[HSE06] VCo (Pm-3m) (remark: without LO-TO splitting): highest phonon wavenumber at q = 0 (without LO–TO splitting) = 263 cm^-1
[vdW-DF2] BaCuAs (P-6m2) (remark: without LO-TO splitting): highest phonon wavenumber at q = 0 (without LO–TO splitting) = 134 cm^-1
[PET-MAD-S 1.6 (machine-learned potential)] Sr2Ag2HfSe5 (C2/m) (remark: without LO-TO splitting): highest phonon wavenumber at q = 0 (without LO–TO splitting) = 208 cm^-1
[PBEsol] Tl2SrSnTe4 (I-42m) (remark: without LO-TO splitting): highest phonon wavenumber at q = 0 (without LO–TO splitting) = 165 cm^-1
[HSE06] KSe8 (I4/mmm) (remark: without LO-TO splitting): highest phonon wavenumber at q = 0 (without LO–TO splitting) = 385 cm^-1
[vdW-DF-C09] SbOCl2Br (C2/m) (remark: without LO-TO splitting): highest phonon wavenumber at q = 0 (without LO–TO splitting) = 646 cm^-1
[PBEsol] NiWO4 (P2/c), +2% biaxial strain in the (001) plane (remark: not the ground state; without LO-TO splitting): highest phonon wavenumber at q = 0 (without LO–TO splitting) = 816 cm^-1; vs lab value: unstrained NiWO4 (monoclinic wolframite, P2/c): highest zone-centre phonon = 892 cm⁻¹ (single crystal, 300 K, polarized Raman scattering)
[PBEsol] Fr2TlScCl6 (Fm-3m) (remark: without LO-TO splitting): highest phonon wavenumber at q = 0 (without LO–TO splitting) = 290 cm^-1
[PBEsol] ScRuZn2 (I4/mmm) (remark: without LO-TO splitting): highest phonon wavenumber at q = 0 (without LO–TO splitting) = 282 cm^-1
[r2SCAN] BaGa2Se2Te2 (Cccm) (remark: without LO-TO splitting): highest phonon wavenumber at q = 0 (without LO–TO splitting) = 263 cm^-1
[Stillinger-Weber (force field)] Cd4ZnTe5 (R3m) (remark: without LO-TO splitting): highest phonon wavenumber at q = 0 (without LO–TO splitting) = 260 cm^-1
[r2SCAN] TaMo4 (I4/m), under biaxial strain of +3.6% in the (001) plane (remark: without LO-TO splitting): highest phonon wavenumber at q = 0 (without LO–TO splitting) = 232 cm^-1
[PBEsol] GeSi8C (R3m), biaxially strained by +1.5% in the (10-10) plane, cell otherwise fixed (remark: without LO-TO splitting): highest phonon wavenumber at q = 0 (without LO–TO splitting) = 705 cm^-1
[PET-OMat-S (machine-learned potential)] CaLiAuAl (Cmc2_1) (remark: without LO-TO splitting): highest phonon wavenumber at q = 0 (without LO–TO splitting) = 363 cm^-1
[r²SCAN+D3(BJ)] AsSeF (P2_1/m) (remark: without LO-TO splitting): highest phonon wavenumber at q = 0 (without LO–TO splitting) = 591 cm^-1
[MACE-MPA-0 (machine-learned potential)] Sc2TiS4 (Cmmm) (remark: without LO-TO splitting): highest phonon wavenumber at q = 0 (without LO–TO splitting) = 341 cm^-1
[MACE-MPA-0+D3(BJ) (machine-learned potential)] antiperovskite Sr3SnO (Pm-3m), +0.8% uniaxial strain along [001] (remark: without LO-TO splitting): highest phonon wavenumber at q = 0 (without LO–TO splitting) = 235 cm^-1
[r2SCAN] CsAlC2O6 (R-3) (remark: without LO-TO splitting): highest phonon wavenumber at q = 0 (without LO–TO splitting) = 1451 cm^-1
[r2SCAN] SnHf2SiO8 (Cmmm) (remark: without LO-TO splitting): highest phonon wavenumber at q = 0 (without LO–TO splitting) = 825 cm^-1
[r2SCAN] Mg3HgTe4 (P-43m), under 2 GPa pressure (remark: without LO-TO splitting): highest phonon wavenumber at q = 0 (without LO–TO splitting) = 282 cm^-1
[r2SCAN] Mg4SSe2Te (P-4m2), +0.8% uniaxial strain along [110] (remark: without LO-TO splitting): highest phonon wavenumber at q = 0 (without LO–TO splitting) = 341 cm^-1
[MACE-MPA-0 (machine-learned potential)] IrO2 (P42/mnm) (remark: without LO-TO splitting): highest phonon wavenumber at q = 0 (without LO–TO splitting) = 661 cm^-1; vs lab value: highest zone-centre phonon = 752 cm⁻¹ (rutile, Raman scattering)
[PBEsol] Pd4PtAg4 (I4/mmm), +2% [001] uniaxial strain, lateral dimensions fixed (remark: without LO-TO splitting): highest phonon wavenumber at q = 0 (without LO–TO splitting) = 178 cm^-1
[PET-OMat-S (machine-learned potential)] DyWO4 (Cmmm) (remark: without LO-TO splitting): highest phonon wavenumber at q = 0 (without LO–TO splitting) = 781 cm^-1